Simulation summary

Formula; Symmetry; System; Method; Remark; Result; lab value
Br1 Cl3 Zn2; P3m1, no. 156; -; PET-MAD-S 1.6+D3(BJ) (machine-learned potential); -; average volume per atom 21.9 Å3/atom; -
As2 Ca1 Mn2; P-3m1, no. 164; +1% isotropic strain within the (0001) plane; SevenNet-0 (machine-learned potential); -; average volume per atom 19.6 Å3/atom; -
H1 La1 O1; Fddd, no. 70; pressure: 6 GPa; optB88-vdW; -; hole conductivity effective mass (directional harmonic mean) 1.100 m₀; -
Fe2PdNiB2; Cm; -; DFT (PBEsol); -; "density of states within about 0.4 eV of the Fermi energy 0.741 states/eV per atom; spin polarisation in the vicinity of the Fermi level -35.05 %; maximum local spin moment 2.285 Bohr magnetons"; -
LiCu4PAs2; P4/mmm; -; DFT (PBEsol); -; E_f 0.00 eV atom⁻¹; -
θ-Al2O3; C2/m; +1.5% shear strain between [010] and [100]; HSE06@PBE; -; calculated minimum direct energy gap 6.970 eV; unstrained Al2O3 (α, R-3c): band gap = 8.8 eV (direct)
Ru2NbN2; R3m; on the lattice of Hf2NbN2; DFT (PBE); -; density of states within about 0.2 eV of the Fermi energy 0.795 states/eV per atom; -
Bi2RuFeO6; Cm; -; DFT (PBE); -; average volume per atom 13.5 Å3/atom; -
Ca1 Cl2; P4_2/mnm, no. 136; pressure: 6 GPa; B3LYP; -; calculated minimum direct energy gap 7.233 eV; Ca1 Cl2 (Pnnm) at ambient pressure: band gap = 10.5 eV (single crystal, XPS and quantum yield)
AgIn; P-6m2; +0.75% uniaxial strain along [11-20]; DFT (PBE); without LO-TO splitting; highest-frequency Γ mode without LO–TO splitting 139 cm^-1; -
Mn2Ni3O8; C2/m; -; PBE+U; -; maximum local spin moment 3.300 Bohr magnetons; -
H1 I1 Na1 Rb1; P4mm, no. 99; uniaxial [001] strain of +1%; PBE+D3(BJ); -; calculated minimum direct energy gap 3.698 eV; -
α-Bi2Se3; -; +2% isotropic strain within the (0001) plane; optB88-vdW; -; average volume per atom 30.9 Å3/atom; unstrained Bi2Se3 (R-3m): volume = 28.38 Å³/atom (diffraction)
ScTlSeTe; R3m; -; DFT (PBE); -; average volume per atom 29.3 Å3/atom; -
Li5 Se5 Ta1; C2/m, no. 12; -; LAK; -; calculated electronic band gap 0.92 eV; -
As2 In5 P3; R3m, no. 160; +2.4% isotropic strain within the (0001) plane; DFT (PBEsol); -; "strain energy per atom 11.53 meV/atom; average in-plane stress (tensile positive) 2.823 GPa"; -
B2 Mn1 Ta1; Amm2, no. 38; +1.5% isotropic strain within the (010) plane; DFT (r2SCAN); -; magnetic moment 0.57 μB/atom; -
Ga2AlAs2Sb; P3m1; -; DFT (PBEsol); without LO-TO splitting; highest-frequency Γ mode without LO–TO splitting 335 cm^-1; -
Al2 Ga1 Sb3; P3m1, no. 156; -; GW (G0W0@PBE); -; calculated minimum direct energy gap 1.057 eV; -
Zr2NbN3; P-3m1; -; PW91; -; density of states within about 0.2 eV of the Fermi energy 0.376 states/eV per atom; -
S1 Te2 V2; P3m1, no. 156; -; DFT (r2SCAN); -; magnetic moment 0.00 μB/atom; -
Hf1 O4 Ti1; I-4m2, no. 119; -; GW (G0W0@PBE); -; calculated electronic band gap 3.87 eV; Hf1 O4 Ti1 (orthorhombic, Pbcn): optical gap = 3.42 eV (nanostructure, nanocrystalline sputtered film, allowed indirect transition, optical transmission)
Ge1 P8 Si5; Cc, no. 9; -; HSE06@PBE; -; calculated electronic band gap 1.16 eV; -
C1 N1 Ti2; P-6m2, no. 187; -; DFT (r2SCAN); -; average volume per atom 11.6 Å3/atom; -
NaCl-type SnSb; -; uniaxial [001] strain of -1%; MACE-MPA-0 (machine-learned potential); without LO-TO splitting; highest-frequency Γ mode without LO–TO splitting 76 cm^-1; -
WMo2N3; P63/mmc; -; DFT (PBE); -; average volume per atom 10.2 Å3/atom; -
RuFe3Sn4; R3; -; PET-OMat-S (machine-learned potential); -; lowest ω_opt(Γ) (< 0 if imaginary) 70.04 cm^-1; -
RhNiAl2; P4/mmm; -; MACE-MPA-0 (machine-learned potential); -; average volume per atom 12.8 Å3/atom; -
Ga1 In3 N4; R3m, no. 160; -; RPBE; -; average volume per atom 15.7 Å3/atom; -
Bi2Sc2Se3TeS2; -; sheet; DFT (PBEsol); doubtful; IP 5.89 eV; -
Nb1 S2 Se2 Sn1; P-6m2, no. 187; pressure: 1.5 GPa; WC; -; density of states within about 0.2 eV of the Fermi energy 0.479 states/eV per atom; -
anatase (TiO2); -; -; PET-MAD-S 1.6 (machine-learned potential); -; lowest ω_opt(Γ) (< 0 if imaginary) 118.3 cm^-1; -